potassium aluminum antimonide KAlSb4 (Pnma, orthorhombic), temperature: 300; r²SCAN+rVV10; max. principal κL (300 K, BTE, r2SCAN): 3.17 W/(m·K); κL (avg., isotopically pure, 300 K, r2SCAN-BTE): 1.61 W/(m·K); Γ_4ph/Γ_total of heat-carrying phonons at 300 K (r2SCAN, BTE): 12.5 %; r2SCAN BTE mean free path Λ50 at 50% thermal conductivity accumulation at 300 K: 16.2 nm; lattice thermal conductivity along the a axis at 300 K from the Boltzmann transport equation with r2SCAN: 0.82 W/(m·K); lattice contribution to the thermal conductivity along b at 300 K (Boltzmann transport, r2SCAN meta-GGA): 3.17 W/(m·K)
CdGa4ON4 (P3m1, trigonal), temperature: 300; r2SCAN; max. principal κL (300 K, BTE, r2SCAN): 67.22 W/(m·K); κL (avg., isotopically pure, 300 K, r2SCAN-BTE): 58.75 W/(m·K); Γ_4ph/Γ_total of heat-carrying phonons at 300 K (r2SCAN, BTE): 7.7 %; r2SCAN BTE mean free path Λ50 at 50% thermal conductivity accumulation at 300 K: 87.2 nm; lattice thermal conductivity along the a axis at 300 K from the Boltzmann transport equation with r2SCAN: 67.22 W/(m·K); lattice contribution to the thermal conductivity along b at 300 K (Boltzmann transport, r2SCAN meta-GGA): 67.22 W/(m·K)
cesium zinc aluminum arsenide CsZnAlAs2 (I-4m2, tetragonal), temperature: 300; r2SCAN; max. principal κL (300 K, BTE, r2SCAN): 3.90 W/(m·K); κL (avg., isotopically pure, 300 K, r2SCAN-BTE): 3.06 W/(m·K); proportion of the scattering of heat-conducting phonons due to four-phonon processes at 300 K with the r²SCAN meta-GGA: 14 %; r2SCAN BTE mean free path Λ50 at 50% thermal conductivity accumulation at 300 K: 12.8 nm; lattice thermal conductivity along the a axis at 300 K from the Boltzmann transport equation with r2SCAN: 3.90 W/(m·K); lattice contribution to the thermal conductivity along b at 300 K (Boltzmann transport, r2SCAN meta-GGA): 3.90 W/(m·K)
In4Se5 (C2), temperature: 300; r²SCAN+rVV10; max. principal κL (300 K, BTE, r2SCAN): 1.38 W/(m·K); κL (avg., isotopically pure, 300 K, r2SCAN-BTE): 0.98 W/(m·K); Γ_4ph/Γ_total of heat-carrying phonons at 300 K (r2SCAN, BTE): 25.1 %; r2SCAN BTE mean free path Λ50 at 50% thermal conductivity accumulation at 300 K: 11.4 nm
Mg2MoO4 (Fd-3m), temperature: 300; r2SCAN (remark: without scattering by spins); max. principal κL (300 K, BTE, r2SCAN): 12.78 W/(m·K); κL (avg., isotopically pure, 300 K, r2SCAN-BTE): 13.14 W/(m·K); lattice thermal conductivity along the a axis at 300 K from the Boltzmann transport equation with r2SCAN: 12.78 W/(m·K); lattice contribution to the thermal conductivity along b at 300 K (Boltzmann transport, r2SCAN meta-GGA): 12.78 W/(m·K); phonon thermal conductivity along the c axis at 300 K from r2SCAN Boltzmann transport calculations: 12.78 W/(m·K)
Tl2GaGe2Si2BO12 (I-4, tetragonal), temperature: 300; r2SCAN; max. principal κL (300 K, BTE, r2SCAN): 0.92 W/(m·K); κL (avg., isotopically pure, 300 K, r2SCAN-BTE): 0.87 W/(m·K); Γ_4ph/Γ_total of heat-carrying phonons at 300 K (r2SCAN, BTE): 22.1 %; r2SCAN BTE mean free path Λ50 at 50% thermal conductivity accumulation at 300 K: 6.8 nm; lattice thermal conductivity along the a axis at 300 K from the Boltzmann transport equation with r2SCAN: 0.84 W/(m·K); lattice contribution to the thermal conductivity along b at 300 K (Boltzmann transport, r2SCAN meta-GGA): 0.84 W/(m·K)
BP (R3m, rhombohedral), temperature: 300; r2SCAN; max. principal κL (300 K, BTE, r2SCAN): 411.75 W/(m·K); κL (avg., isotopically pure, 300 K, r2SCAN-BTE): 411.61 W/(m·K); Γ_4ph/Γ_total of heat-carrying phonons at 300 K (r2SCAN, BTE): 1.8 %; r2SCAN BTE mean free path Λ50 at 50% thermal conductivity accumulation at 300 K: 666.2 nm; lattice thermal conductivity along the a axis at 300 K from the Boltzmann transport equation with r2SCAN: 411.75 W/(m·K); lattice contribution to the thermal conductivity along b at 300 K (Boltzmann transport, r2SCAN meta-GGA): 411.75 W/(m·K) [measured: BP (F-43m): thermal conductivity 490 W/(m K) (295 K, time-domain thermoreflectance)]
AlAsO4 (Cmmm), temperature: 300, grain: 20; r2SCAN; max. principal κL (300 K, BTE, r2SCAN): 69.14 W/(m·K); κL (avg., isotopically pure, 300 K, r2SCAN-BTE): 49.05 W/(m·K); Γ_4ph/Γ_total of heat-carrying phonons at 300 K (r2SCAN, BTE): 3.4 %; r2SCAN BTE mean free path Λ50 at 50% thermal conductivity accumulation at 300 K: 67.4 nm; lattice thermal conductivity along the a axis at 300 K from the Boltzmann transport equation with r2SCAN: 25.67 W/(m·K); lattice contribution to the thermal conductivity along b at 300 K (Boltzmann transport, r2SCAN meta-GGA): 52.04 W/(m·K)
Ba4Ca2LaAgHf8O24 (Pm, monoclinic), temperature: 300; r2SCAN; max. principal κL (300 K, BTE, r2SCAN): 1.63 W/(m·K); κL (avg., isotopically pure, 300 K, r2SCAN-BTE): 1.52 W/(m·K); Γ_4ph/Γ_total of heat-carrying phonons at 300 K (r2SCAN, BTE): 15.5 %; r2SCAN BTE mean free path Λ50 at 50% thermal conductivity accumulation at 300 K: 4.5 nm; lattice thermal conductivity along the a axis at 300 K from the Boltzmann transport equation with r2SCAN: 1.58 W/(m·K); lattice contribution to the thermal conductivity along b at 300 K (Boltzmann transport, r2SCAN meta-GGA): 1.34 W/(m·K)
cesium tin telluride Cs2SnTe4 (Pnma, orthorhombic), temperature: 300; r²SCAN+rVV10; max. principal κL (300 K, BTE, r2SCAN): 0.47 W/(m·K); κL (avg., isotopically pure, 300 K, r2SCAN-BTE): 0.39 W/(m·K); Γ_4ph/Γ_total of heat-carrying phonons at 300 K (r2SCAN, BTE): 11.0 %; r2SCAN BTE mean free path Λ50 at 50% thermal conductivity accumulation at 300 K: 9.5 nm; lattice thermal conductivity along the a axis at 300 K from the Boltzmann transport equation with r2SCAN: 0.30 W/(m·K); lattice contribution to the thermal conductivity along b at 300 K (Boltzmann transport, r2SCAN meta-GGA): 0.47 W/(m·K)
PtSnO4 (C2/m), temperature: 300; r2SCAN; max. principal κL (300 K, BTE, r2SCAN): 68.78 W/(m·K); κL (avg., isotopically pure, 300 K, r2SCAN-BTE): 34.89 W/(m·K); Γ_4ph/Γ_total of heat-carrying phonons at 300 K (r2SCAN, BTE): 5.0 %; r2SCAN BTE mean free path Λ50 at 50% thermal conductivity accumulation at 300 K: 142.4 nm; lattice thermal conductivity along the a axis at 300 K from the Boltzmann transport equation with r2SCAN: 12.19 W/(m·K); lattice contribution to the thermal conductivity along b at 300 K (Boltzmann transport, r2SCAN meta-GGA): 68.78 W/(m·K)
stannite CuZn2GaS4, temperature: 300; r2SCAN; max. principal κL (300 K, BTE, r2SCAN): 16.61 W/(m·K); κL (avg., isotopically pure, 300 K, r2SCAN-BTE): 16.30 W/(m·K); Γ_4ph/Γ_total of heat-carrying phonons at 300 K (r2SCAN, BTE): 14.7 %; r2SCAN BTE mean free path Λ50 at 50% thermal conductivity accumulation at 300 K: 306.0 nm; lattice thermal conductivity along the a axis at 300 K from the Boltzmann transport equation with r2SCAN: 15.79 W/(m·K); lattice contribution to the thermal conductivity along b at 300 K (Boltzmann transport, r2SCAN meta-GGA): 15.79 W/(m·K)
aluminum rhodium oxide Al4Rh2O9 (P6_322, hexagonal); r2SCAN; max. principal κL (300 K, BTE, r2SCAN): 33.40 W/(m·K)
chalcopyrite BeSnP2, temperature: 300; r2SCAN; max. principal κL (300 K, BTE, r2SCAN): 36.93 W/(m·K); κL (avg., isotopically pure, 300 K, r2SCAN-BTE): 42.21 W/(m·K); Γ_4ph/Γ_total of heat-carrying phonons at 300 K (r2SCAN, BTE): 6.6 %; r2SCAN BTE mean free path Λ50 at 50% thermal conductivity accumulation at 300 K: 435.7 nm; lattice thermal conductivity along the a axis at 300 K from the Boltzmann transport equation with r2SCAN: 36.93 W/(m·K); lattice contribution to the thermal conductivity along b at 300 K (Boltzmann transport, r2SCAN meta-GGA): 36.93 W/(m·K)
Al2GeSe (I-42d, tetragonal), temperature: 300, grain: 20; r²SCAN+rVV10; max. principal κL (300 K, BTE, r2SCAN): 25.00 W/(m·K); κL (avg., isotopically pure, 300 K, r2SCAN-BTE): 26.04 W/(m·K); Γ_4ph/Γ_total of heat-carrying phonons at 300 K (r2SCAN, BTE): 9.5 %; r2SCAN BTE mean free path Λ50 at 50% thermal conductivity accumulation at 300 K: 255.2 nm; lattice thermal conductivity along the a axis at 300 K from the Boltzmann transport equation with r2SCAN: 25.00 W/(m·K); lattice contribution to the thermal conductivity along b at 300 K (Boltzmann transport, r2SCAN meta-GGA): 25.00 W/(m·K)
wurtzite AlN (P6_3mc, hexagonal), temperature: 300, grain: 20; r2SCAN; max. principal κL (300 K, BTE, r2SCAN): 349.41 W/(m·K); κL (avg., isotopically pure, 300 K, r2SCAN-BTE): 337.18 W/(m·K); Γ_4ph/Γ_total of heat-carrying phonons at 300 K (r2SCAN, BTE): 2.0 %; r2SCAN BTE mean free path Λ50 at 50% thermal conductivity accumulation at 300 K: 273.3 nm; lattice thermal conductivity along the a axis at 300 K from the Boltzmann transport equation with r2SCAN: 349.41 W/(m·K); lattice contribution to the thermal conductivity along b at 300 K (Boltzmann transport, r2SCAN meta-GGA): 349.41 W/(m·K) [measured: thermal conductivity 2.5 W/(cm K) (single crystal, 300 K, grown by sublimation)]
Ti-Au-In compound TiAuIn (F-43m, cubic), temperature: 300; r2SCAN; max. principal κL (300 K, BTE, r2SCAN): 13.15 W/(m·K); κL (avg., isotopically pure, 300 K, r2SCAN-BTE): 13.21 W/(m·K); Γ_4ph/Γ_total of heat-carrying phonons at 300 K (r2SCAN, BTE): 6.7 %; r2SCAN BTE mean free path Λ50 at 50% thermal conductivity accumulation at 300 K: 152.0 nm; lattice thermal conductivity along the a axis at 300 K from the Boltzmann transport equation with r2SCAN: 13.15 W/(m·K); lattice contribution to the thermal conductivity along b at 300 K (Boltzmann transport, r2SCAN meta-GGA): 13.15 W/(m·K)
tin sulfide SnS (P2_13, cubic), temperature: 300; r²SCAN+rVV10; max. principal κL (300 K, BTE, r2SCAN): 0.99 W/(m·K); κL (avg., isotopically pure, 300 K, r2SCAN-BTE): 1.00 W/(m·K); Γ_4ph/Γ_total of heat-carrying phonons at 300 K (r2SCAN, BTE): 7.8 %; r2SCAN BTE mean free path Λ50 at 50% thermal conductivity accumulation at 300 K: 20.4 nm; lattice thermal conductivity along the a axis at 300 K from the Boltzmann transport equation with r2SCAN: 0.99 W/(m·K); lattice contribution to the thermal conductivity along b at 300 K (Boltzmann transport, r2SCAN meta-GGA): 0.99 W/(m·K) [measured: SnS (Pnma): thermal conductivity 2.42 W/(m K) (single crystal, 300 K, light flash and DSC)]
ZrTiRu4Sn2 (P4/mmm), temperature: 300; r2SCAN (remark: without scattering by electrons); max. principal κL (300 K, BTE, r2SCAN): 17.93 W/(m·K); κL (avg., isotopically pure, 300 K, r2SCAN-BTE): 21.55 W/(m·K); lattice thermal conductivity along the a axis at 300 K from the Boltzmann transport equation with r2SCAN: 17.93 W/(m·K); lattice contribution to the thermal conductivity along b at 300 K (Boltzmann transport, r2SCAN meta-GGA): 17.93 W/(m·K); phonon thermal conductivity along the c axis at 300 K from r2SCAN Boltzmann transport calculations: 17.23 W/(m·K)
MnGe2O5 (Pnma, orthorhombic), temperature: 300; r2SCAN (remark: without scattering by spins); max. principal κL (300 K, BTE, r2SCAN): 9.81 W/(m·K); κL (avg., isotopically pure, 300 K, r2SCAN-BTE): 4.64 W/(m·K); lattice thermal conductivity along the a axis at 300 K from the Boltzmann transport equation with r2SCAN: 1.96 W/(m·K); lattice contribution to the thermal conductivity along b at 300 K (Boltzmann transport, r2SCAN meta-GGA): 9.81 W/(m·K); phonon thermal conductivity along the c axis at 300 K from r2SCAN Boltzmann transport calculations: 2.02 W/(m·K)
Al3Si9O3N13 (P6_3/m, hexagonal), temperature: 300, grain: 20; r2SCAN; max. principal κL (300 K, BTE, r2SCAN): 137.85 W/(m·K); κL (avg., isotopically pure, 300 K, r2SCAN-BTE): 68.79 W/(m·K); Γ_4ph/Γ_total of heat-carrying phonons at 300 K (r2SCAN, BTE): 2.4 %; r2SCAN BTE mean free path Λ50 at 50% thermal conductivity accumulation at 300 K: 86.5 nm; lattice thermal conductivity along the a axis at 300 K from the Boltzmann transport equation with r2SCAN: 32.06 W/(m·K); lattice contribution to the thermal conductivity along b at 300 K (Boltzmann transport, r2SCAN meta-GGA): 32.06 W/(m·K)
tin rhenium oxide SnReO3 (R-3, rhombohedral), temperature: 300; r²SCAN+rVV10; max. principal κL (300 K, BTE, r2SCAN): 13.83 W/(m·K); κL (avg., isotopically pure, 300 K, r2SCAN-BTE): 10.42 W/(m·K); Γ_4ph/Γ_total of heat-carrying phonons at 300 K (r2SCAN, BTE): 3.0 %; r2SCAN BTE mean free path Λ50 at 50% thermal conductivity accumulation at 300 K: 72.9 nm; lattice thermal conductivity along the a axis at 300 K from the Boltzmann transport equation with r2SCAN: 13.83 W/(m·K); lattice contribution to the thermal conductivity along b at 300 K (Boltzmann transport, r2SCAN meta-GGA): 13.83 W/(m·K)
WBSe3 (P-3m1, trigonal), temperature: 300; r²SCAN+rVV10; max. principal κL (300 K, BTE, r2SCAN): 71.76 W/(m·K); κL (avg., isotopically pure, 300 K, r2SCAN-BTE): 68.55 W/(m·K); Γ_4ph/Γ_total of heat-carrying phonons at 300 K (r2SCAN, BTE): 2.8 %; r2SCAN BTE mean free path Λ50 at 50% thermal conductivity accumulation at 300 K: 146.6 nm; lattice thermal conductivity along the a axis at 300 K from the Boltzmann transport equation with r2SCAN: 71.76 W/(m·K); lattice contribution to the thermal conductivity along b at 300 K (Boltzmann transport, r2SCAN meta-GGA): 71.76 W/(m·K)
PON (I212121), temperature: 300; r2SCAN; max. principal κL (300 K, BTE, r2SCAN): 63.10 W/(m·K); κL (avg., isotopically pure, 300 K, r2SCAN-BTE): 56.34 W/(m·K); Γ_4ph/Γ_total of heat-carrying phonons at 300 K (r2SCAN, BTE): 7.0 %; r2SCAN BTE mean free path Λ50 at 50% thermal conductivity accumulation at 300 K: 57.2 nm; lattice thermal conductivity along the a axis at 300 K from the Boltzmann transport equation with r2SCAN: 54.05 W/(m·K); lattice contribution to the thermal conductivity along b at 300 K (Boltzmann transport, r2SCAN meta-GGA): 63.10 W/(m·K)
SrSi4O9 (P-6c2, hexagonal), temperature: 300; r2SCAN; max. principal κL (300 K, BTE, r2SCAN): 6.31 W/(m·K); κL (avg., isotopically pure, 300 K, r2SCAN-BTE): 3.56 W/(m·K); Γ_4ph/Γ_total of heat-carrying phonons at 300 K (r2SCAN, BTE): 9.4 %; r2SCAN BTE mean free path Λ50 at 50% thermal conductivity accumulation at 300 K: 3.7 nm; lattice thermal conductivity along the a axis at 300 K from the Boltzmann transport equation with r2SCAN: 2.17 W/(m·K); lattice contribution to the thermal conductivity along b at 300 K (Boltzmann transport, r2SCAN meta-GGA): 2.17 W/(m·K)
LiVO3 (P21/c), temperature: 300; r2SCAN; max. principal κL (300 K, BTE, r2SCAN): 2.33 W/(m·K); κL (avg., isotopically pure, 300 K, r2SCAN-BTE): 1.63 W/(m·K); Γ_4ph/Γ_total of heat-carrying phonons at 300 K (r2SCAN, BTE): 19.0 %; r2SCAN BTE mean free path Λ50 at 50% thermal conductivity accumulation at 300 K: 2.9 nm; lattice thermal conductivity along the a axis at 300 K from the Boltzmann transport equation with r2SCAN: 2.33 W/(m·K); lattice contribution to the thermal conductivity along b at 300 K (Boltzmann transport, r2SCAN meta-GGA): 1.36 W/(m·K)
zircon LuVO4, temperature: 300; r2SCAN; max. principal κL (300 K, BTE, r2SCAN): 7.53 W/(m·K); κL (avg., isotopically pure, 300 K, r2SCAN-BTE): 6.84 W/(m·K); Γ_4ph/Γ_total of heat-carrying phonons at 300 K (r2SCAN, BTE): 6.5 %; r2SCAN BTE mean free path Λ50 at 50% thermal conductivity accumulation at 300 K: 27.5 nm; lattice thermal conductivity along the a axis at 300 K from the Boltzmann transport equation with r2SCAN: 6.48 W/(m·K); lattice contribution to the thermal conductivity along b at 300 K (Boltzmann transport, r2SCAN meta-GGA): 6.48 W/(m·K) [measured: thermal conductivity 8 W/(m K) (single crystal, along c, undoped, approximate literature average)]
CuAu3Ga2Al2Te8 (P-4, tetragonal), temperature: 300; r²SCAN+rVV10; max. principal κL (300 K, BTE, r2SCAN): 0.41 W/(m·K); κL (avg., isotopically pure, 300 K, r2SCAN-BTE): 0.39 W/(m·K); Γ_4ph/Γ_total of heat-carrying phonons at 300 K (r2SCAN, BTE): 26.2 %; r2SCAN BTE mean free path Λ50 at 50% thermal conductivity accumulation at 300 K: 4.2 nm; lattice thermal conductivity along the a axis at 300 K from the Boltzmann transport equation with r2SCAN: 0.41 W/(m·K); lattice contribution to the thermal conductivity along b at 300 K (Boltzmann transport, r2SCAN meta-GGA): 0.41 W/(m·K)
RaGeAs2 (I-42d, tetragonal), temperature: 300; r²SCAN+rVV10; max. principal κL (300 K, BTE, r2SCAN): 1.11 W/(m·K); κL (avg., isotopically pure, 300 K, r2SCAN-BTE): 0.98 W/(m·K); Γ_4ph/Γ_total of heat-carrying phonons at 300 K (r2SCAN, BTE): 9.7 %; r2SCAN BTE mean free path Λ50 at 50% thermal conductivity accumulation at 300 K: 19.8 nm; lattice thermal conductivity along the a axis at 300 K from the Boltzmann transport equation with r2SCAN: 1.11 W/(m·K); lattice contribution to the thermal conductivity along b at 300 K (Boltzmann transport, r2SCAN meta-GGA): 1.11 W/(m·K)
zinc bismuth antimonide Zn2BiSb3 (P2_1/c, monoclinic); r2SCAN; max. principal κL (300 K, BTE, r2SCAN): 6.32 W/(m·K)
indium iridium sulfide In7Ir9S24 (C2/m, monoclinic), temperature: 300; r²SCAN+rVV10; max. principal κL (300 K, BTE, r2SCAN): 9.74 W/(m·K); κL (avg., isotopically pure, 300 K, r2SCAN-BTE): 8.75 W/(m·K); Γ_4ph/Γ_total of heat-carrying phonons at 300 K (r2SCAN, BTE): 4.6 %; r2SCAN BTE mean free path Λ50 at 50% thermal conductivity accumulation at 300 K: 181.1 nm; lattice thermal conductivity along the a axis at 300 K from the Boltzmann transport equation with r2SCAN: 6.95 W/(m·K); lattice contribution to the thermal conductivity along b at 300 K (Boltzmann transport, r2SCAN meta-GGA): 9.55 W/(m·K)
MgCo2O4 (Fd-3m), temperature: 300; r2SCAN; max. principal κL (300 K, BTE, r2SCAN): 64.32 W/(m·K); κL (avg., isotopically pure, 300 K, r2SCAN-BTE): 65.08 W/(m·K); Γ_4ph/Γ_total of heat-carrying phonons at 300 K (r2SCAN, BTE): 1.9 %; r2SCAN BTE mean free path Λ50 at 50% thermal conductivity accumulation at 300 K: 201.4 nm; lattice thermal conductivity along the a axis at 300 K from the Boltzmann transport equation with r2SCAN: 64.32 W/(m·K); lattice contribution to the thermal conductivity along b at 300 K (Boltzmann transport, r2SCAN meta-GGA): 64.32 W/(m·K)